Simulation summary

Formula & Space group & Case & Method & Remark & Computed band gap Eg [eV] & measured \\
\hline
HfO4Si & F-43m & under biaxial strain of -1.6% in the (001) plane & HSE06@PBE & - & 6.35 & unstrained HfO4Si (amorphous): band gap = 6.0 eV \\
TeY & Fm-3m & fixed LaTe cell & DFT-PBE & - & 0.00 & unstrained TeY (Fm-3m): band gap = 0 eV (a metal, no gap) \\
AlC2Cr4Ga & P-6m2 & under biaxial strain of +0.5% in the (0001) plane & DFT-PBEsol & - & 0.00 & - \\
tetragonal PtS & - & under biaxial strain of +1.5% in the (100) plane & GW (G₀W₀@PBE) & - & 0.89 & unstrained PtS (P42/mmc): optical gap = 0.8 eV (298 K) \\
ReW3 & R-3m & - & vdW-DF-C09 & - & 0.00 & ReW3 (A15, Pm-3n): band gap = 0 eV (a metal, no gap) \\
beta′-NbRu & - & +2.4% [110]/[001] shear strain & DFT-PBE & - & 0.00 & - \\
Al2InO6Sc & Cm & - & DFT-HSE06 & - & 5.19 & - \\
CdAlGaS4 & P2 & +2% uniaxial strain along [100] & DFT-PBEsol & - & 2.20 & - \\
pyrite-type RuS2 & Pa-3 & uniaxial [111] strain of -4.5% & HSE06@PBE & - & 1.45 & unstrained RuS2 (Pa-3): band gap = 1.3 eV (single crystal, optical) \\
MoN2W & C2/m & uniaxial [010] strain of +1.6% & vdW-DF-cx & - & 0.00 & - \\
h-BN & P63/mmc & +1% uniaxial strain along [11-20] & HSE06@PBE & - & 4.74 & unstrained BN (hexagonal, P63/mmc): band gap = 6.4 eV (approximate) \\
cubic LaAlO3 & Pm-3m & +1.5% uniaxial strain along [111] & DFT (LDA) & - & 3.44 & unstrained LaAlO3 (perovskite): band gap = 5.6 eV (d-state bandgap) \\
As2Mg4S & P-6m2 & P-6m2 ordering, 50% unlike pairs & DFT-HSE06 & - & 0.00 & - \\
AgCuS & Cmcm & under biaxial strain of -2.4% in the (010) plane & DFT (LDA) & doubtful: it relaxed to a cell whose proportions differ from the given one's by over 8% & 0.55 & unstrained AgCuS (room-temperature orthorhombic (beta), Cmc21): band gap = 0.9 eV (optical diffuse reflectance) \\
CuZr & Pm-3m & under biaxial strain of +0.75% in the (001) plane & DFT-PBE & - & 0.00 & - \\
Ge2Si3 & C2/m & under biaxial strain of +2% in the (001) plane & HSE06@PBE & - & 0.77 & - \\
ScPb2NbO6 & Pmm2 & - & DFT-PBE & - & 2.34 & ScPb2NbO6 (alloy, Pm-3m): band gap = 3.2 eV (optical absorption edge) \\
Hf2KO6Sc & Pmm2 & - & DFT-PBE & - & 3.73 & - \\
C3Sn2 & R3m & - & DFT-r2SCAN & - & 0.00 & - \\
Bi2GeTe4 & - & two-dimensional (2D) nanosheet, uniaxial strain εyy = -0.8%, y in-plane and ⊥ shortest lattice vector & DFT-PBE & doubtful: the k-points may have missed a band edge, or a crossing of bands & 0.98 & - \\
orthorhombic Se2Si & - & under biaxial strain of +1.5% in the (100) plane & PBEsol+D3(BJ) & - & 1.67 & unstrained Se2Si (phase not stated): band gap = 2.4 eV \\
BaMnPbBi & Imm2 & +2.4% uniaxial strain along [001] & DFT-PBE & - & 0.00 & - \\
CdCl2-type NiCl2 & R-3m & +2% biaxial strain in the (0001) plane, other dimensions held & DFT-r2SCAN & - & 2.27 & unstrained NiCl2 (R-3m): band gap = 4.7 eV \\
NaBaNbBiO6 & F-43m & at 12 GPa & DFT-PBEsol & - & 0.00 & - \\
AlBGa4N6 & P3m1 & - & PBE0@PBE & - & 4.50 & - \\
AuITe & P21/c & - & HSE06@PBE & - & 1.49 & optical gap = 0.9 eV (approximate value, spectral reflectance) \\
rock salt InN & Fm-3m & +2.25% [110]/[001] shear strain & SCAN & - & 0.27 & InN (phase not stated): band gap = 0.7 eV (298 K, low doping, approximate) \\
Cd3S2Se & P-3m1 & - & PBE+D3(BJ) & - & 0.00 & - \\
MgZn4CdO6 & C2 & - & rSCAN & - & 1.23 & - \\
As4Ga3In & Amm2 & under biaxial strain of +3% in the (001) plane & B3PW91 & - & 0.66 & In0.25Ga0.75As (alloy, F-43m): band gap = 1.18 eV (film, strained on GaAs, optical measurement) \\
Bi2GeSb2Te7 & P-3m1 & - & SCAN & - & 0.24 & - \\
KNaNbO6Ta & R3 & - & DFT (LDA) & - & 2.27 & - \\